Formula	Symmetry	Method	V/N [Å^3/atom]	experiment
Al3 O2 S1 Y9	#164	DFT-HSE06	23	-
Br4 Cu2 Zn1	#121	MACE-MPA-0 (machine-learned potential)	27	-
Ni1 Pd2 Sn4	#166	MACE-MPA-0 (machine-learned potential)	21	-
Na5HCl4	C2/m	DFT-PBEsol	21	-
Fe1 Nb1 S6 Ta1	#1	vdW-DF-cx	18	-
S3 Se3 Ti1 Zr2	#146	r2SCAN+D3(BJ)	23	-
Ag1 Sr2 Zn1	#123	DFT-r2SCAN	29	-
Br6 In2 Zr1	#148	rev-vdW-DF2	32	-
Eu1 Ge3 Pd1	#107	DFT-PBEsol	20	-
Ag2 As1 Cu1 S4	#5	DFT-PBEsol	20	-
In3 Mn1 S8 Zn2	#166	DFT-PBEsol	20	-
Ba1 Se3 Y2	#12	DFT-r2SCAN	27	-
Sr6SSe3Te2	C2/m	SevenNet-0 (machine-learned potential)	33	-
Be1 Cl4 Cu2	#121	M06-SX	20	-
As1 Cr3 N1	#140	PET-OMat-S (machine-learned potential)	11	volume = 11.59 Å³/atom (diffraction)
Sb1 U1	#221	DFT-PBEsol	25	Sb1 U1 (Fm-3m): volume = 29.66 Å³/atom (diffraction)